DFT results

r2SCAN meta-GGA predicts that BP3 in R-3m has a cell volume per atom of 18 Å^3/atom. r2SCAN meta-GGA predicts that orthorhombic Mn3B in Cmcm has a cell volume per atom of 11 Å^3/atom. DFT (PBE) predicts that BeAl2S4 in I-42m has a cell volume per atom of 20 Å^3/atom. r2SCAN+rVV10 gives triclinic MnCrP8 in P1 a cell volume per atom of 15 Å^3/atom. r2SCAN meta-GGA predicts that hexagonal ZrLa3Sb2As3 in P63/mcm has a cell volume per atom of 27 Å^3/atom. r2SCAN+U predicts that monoclinic FeAgCa2O6 in P21/c has a cell volume per atom of 11 Å^3/atom. DFT (PBE) gives monoclinic CsBSe3 in P21/c a cell volume per atom of 31 Å^3/atom. Experiment gives it a volume of 28.56 Å³/atom (diffraction). r2SCAN meta-GGA predicts that cubic HfH3 in Pm-3n has a cell volume per atom of 7 Å^3/atom. r2SCAN meta-GGA gives cubic AlInTi6N2 in Fm-3m a cell volume per atom of 14 Å^3/atom. r2SCAN meta-GGA predicts that Fe2CoAl in F-43m has a cell volume per atom of 12 Å^3/atom. DFT (PBE) gives rhombohedral BAsO3 in R3 a cell volume per atom of 16 Å^3/atom. r2SCAN meta-GGA gives CaCu4P2 in R-3m a cell volume per atom of 15 Å^3/atom.